Calculated properties

* YZr5In6 (Immm, no. 71): r²SCAN cell length a 4.520 angstrom, b 8.880 angstrom, unit-cell edge length c 13.50 angstrom, ρ 7.565 g/cm³, mean nearest-neighbor separation 3.115 angstrom, smallest interatomic separation 3.085 angstrom
* Co2HfSi2 (I4/mmm), Ge substituting for Co, 1 in 10: r²SCAN cell length a 3.699 angstrom, unit-cell edge length c 9.711 angstrom, doped-site bond distance d_avg, averaged over the 4 nearest neighbours 2.389 angstrom, ΔV_atom/V_atom 1.675 %
* Sc3Bi2Se (C2/m, no. 12), P at the Se position, 1/6 substitution: r²SCAN cell length a 7.129 angstrom, b 12.31 angstrom, unit-cell edge length c 7.160 angstrom, doped-site bond distance d_avg, averaged over the 6 nearest neighbours 2.697 angstrom, ΔV_atom/V_atom -0.482 %
* CaCoPdGe2 (I-4m2, no. 119): GGA-PBEsol cell length a 4.073 angstrom, unit-cell edge length c 10.28 angstrom
* MgV2O5 (Cmcm, no. 63), Cd at the vanadium position, x_Cd = 8.33%: GGA-PBEsol cell length a 3.640 angstrom, b 9.984 angstrom, unit-cell edge length c 10.94 angstrom, average distance from the dopant site to its nearest neighbor 2.127 angstrom, ΔV_atom/V_atom -1.198 %
* Sc3RuCo2Sn3 (P-62m, no. 189): r²SCAN cell length a 7.422 angstrom, unit-cell edge length c 3.408 angstrom
* MgLa3Bi5 (P6_3/mcm, no. 193), Ge at the Bi position (8-fold site), 1/20 substitution: r²SCAN cell length a 9.804 angstrom, unit-cell edge length c 6.583 angstrom, doped-site bond distance d_avg, averaged over the 8 nearest neighbours 3.328 angstrom, ΔV_atom/V_atom -1.131 %
* tetragonal perovskite PbVO3, N at the O position (1-fold site), x_N = 16.7%: r²SCAN cell length a 3.766 angstrom, ΔV_atom/V_atom -3.032 %
* SrCu7O12 (Im-3), Ni substituting for Cu (4-fold site), 1 in 14: r²SCAN cell length a 7.252 angstrom, doped-site bond distance d_avg, averaged over the 4 nearest neighbours 1.855 angstrom, ΔV_atom/V_atom -0.093 %
* AgCuF6 (R-3, no. 148): GGA-PBEsol cell length a 5.242 angstrom, unit-cell edge length c 13.53 angstrom, ρ 4.415 g/cm³, mean nearest-neighbor separation 1.900 angstrom, smallest interatomic separation 1.880 angstrom
* Au13In3 (P-6m2), Ga substituting for In (site 1 of 2), 1 in 6: r²SCAN cell length a 5.903 angstrom, unit-cell edge length c 9.561 angstrom, doped-site bond distance d_avg, averaged over the 12 nearest neighbours 2.915 angstrom, ΔV_atom/V_atom -0.837 %
* SrAl4O7 (strontium dialuminate) (C2/c, no. 15), Ag at the Sr position, 1/4 substitution: r²SCAN cell length a 13.01 angstrom, b 8.990 angstrom, unit-cell edge length c 5.526 angstrom, doped-site bond distance d_avg, averaged over the 7 nearest neighbours 2.646 angstrom, ΔV_atom/V_atom -1.595 %
* CsTl4I5 (Immm): r²SCAN cell length a 5.063 angstrom, b 7.228 angstrom, unit-cell edge length c 25.53 angstrom, ρ 5.634 g/cm³, mean nearest-neighbor separation 3.517 angstrom, smallest interatomic separation 3.487 angstrom
* rutile SnO2 (P42/mnm), Ni substituting for Sn, 1 in 8: r²SCAN cell length a 4.713 angstrom, unit-cell edge length c 3.169 angstrom, doped-site bond distance d_avg, averaged over the 6 nearest neighbours 1.930 angstrom, ΔV_atom/V_atom -3.399 %
* Nb3CN2 (P2_1, no. 4): r²SCAN cell length a 3.014 angstrom, b 5.504 angstrom, unit-cell edge length c 7.968 angstrom, ρ 8.156 g/cm³, mean nearest-neighbor separation 2.198 angstrom, β (conventional cell) 100.9 deg
* Ti5ZnAl2 (C2/m, no. 12), Pb at the Al position, 1/8 substitution: r²SCAN cell length a 5.620 angstrom, b 5.619 angstrom, unit-cell edge length c 8.737 angstrom, doped-site bond distance d_avg, averaged over the 12 nearest neighbours 2.923 angstrom, ΔV_atom/V_atom 1.793 %
* Ba3RuFe2O9 (P-3m1, no. 164), Re at the Fe position, 1/4 substitution: r²SCAN cell length a 5.695 angstrom, unit-cell edge length c 6.997 angstrom, doped-site bond distance d_avg, averaged over the 6 nearest neighbours 1.917 angstrom, ΔV_atom/V_atom 3.034 %
* Co3Ni2Si10 (I4/mmm, no. 139), Zn at the Si position (site 1 of 3), x_Zn = 5%: r²SCAN cell length a 3.773 angstrom, unit-cell edge length c 26.80 angstrom, doped-site bond distance d_avg, averaged over the 4 nearest neighbours 2.405 angstrom, ΔV_atom/V_atom 0.839 %
* YSc2In3N6 (Cm, no. 8), O at the N position (next to 3 In, 1 Sc and 2 Y), x_O = 8.33%: r²SCAN cell length a 17.10 angstrom, b 3.298 angstrom, unit-cell edge length c 5.723 angstrom, doped-site bond distance d_avg, averaged over the 6 nearest neighbours 2.402 angstrom, ΔV_atom/V_atom 0.681 %
* In2Si2O7 (indium disilicate) (C2/m, no. 12), Mo at the In position, 1/6 substitution: HSE cell length a 6.619 angstrom, b 8.643 angstrom, unit-cell edge length c 4.693 angstrom, doped-site bond distance d_avg, averaged over the 6 nearest neighbours 2.125 angstrom, ΔV_atom/V_atom -0.566 %
* K5CoSeO2 (P4/mmm, no. 123), As at the Se position, 1/4 substitution: r²SCAN cell length a 5.322 angstrom, unit-cell edge length c 8.781 angstrom, doped-site bond distance d_avg, averaged over the 12 nearest neighbours 3.527 angstrom, ΔV_atom/V_atom 1.595 %
* MgZn2O3 (P2_1/m, no. 11), Li at the Mg position, 1/4 substitution: r²SCAN cell length a 5.181 angstrom, b 2.998 angstrom, unit-cell edge length c 7.344 angstrom, doped-site bond distance d_avg, averaged over the 6 nearest neighbours 2.149 angstrom, ΔV_atom/V_atom -1.012 %
* MgPd5Ga (P4/mmm, no. 123): r²SCAN cell length a 4.106 angstrom, unit-cell edge length c 6.557 angstrom
* Nb14WZn (P4/mmm): r²SCAN cell length a 6.558 angstrom, unit-cell edge length c 6.573 angstrom
* G-phase Ti6Ni7Al16, Ge at the Al position (12-fold site), 1/16 substitution: r²SCAN cell length a 11.72 angstrom, doped-site bond distance d_avg, averaged over the 12 nearest neighbours 2.681 angstrom, ΔV_atom/V_atom -0.245 %
* LiCaGaN2 (P2_1/c, no. 14): HSE cell length a 5.767 angstrom, b 6.909 angstrom, unit-cell edge length c 5.871 angstrom, ρ 4.110 g/cm³, mean nearest-neighbor separation 2.081 angstrom, β (conventional cell) 90.05 deg; vs expt.: a = 5.79, b = 6.969, c = 5.895 Å (on the paper's own axes); LiCaGaN2 (monoclinic): density = 4.042 g/cm³ (173 K, calculated from X-ray cell)
* Ni8AgCu4Sn3 (Pmmm, no. 47), Co at the Ni position (next to 2 Ag, 4 Cu, 4 Ni and 2 Sn), 1/16 substitution: r²SCAN cell length a 3.842 angstrom, b 6.926 angstrom, unit-cell edge length c 7.663 angstrom, doped-site bond distance d_avg, averaged over the 12 nearest neighbours 2.616 angstrom, ΔV_atom/V_atom -0.119 %
* ordered Cd0.5Zn0.5O (Cm, no. 8), Ga at the Cd position (site 4 of 4), 1/8 substitution: GGA-PBEsol cell length a 22.82 angstrom, b 3.374 angstrom, unit-cell edge length c 5.849 angstrom, doped-site bond distance d_avg, averaged over the 4 nearest neighbours 1.893 angstrom, ΔV_atom/V_atom -1.455 %
* Fe3Pd5 (Cmmm, no. 65): GGA-PBEsol cell length a 7.530 angstrom, b 7.643 angstrom, unit-cell edge length c 3.778 angstrom, ρ 10.69 g/cm³, mean nearest-neighbor separation 2.633 angstrom, avg. distance from Pd to its 12 NNs 2.684 angstrom
* CuInCr4Se8 (I-4m2, no. 119), As at the Se position (next to 3 Cr and 1 Cu), 1/16 substitution: GGA-PBEsol cell length a 7.407 angstrom, unit-cell edge length c 10.46 angstrom, doped-site bond distance d_avg, averaged over the 4 nearest neighbours 2.424 angstrom, ΔV_atom/V_atom -0.909 %
* Sc2ZnAl3 (P6_3/mmc, no. 194): r²SCAN cell length a 5.345 angstrom, unit-cell edge length c 8.528 angstrom, ρ 3.718 g/cm³, mean nearest-neighbor separation 2.779 angstrom, smallest interatomic separation 2.616 angstrom
* LaPdGa (P-6m2), In substituting for Ga, 1 in 12: r²SCAN cell length a 4.494 angstrom, unit-cell edge length c 3.983 angstrom, doped-site bond distance d_avg, averaged over the 3 nearest neighbours 2.719 angstrom, ΔV_atom/V_atom 0.807 %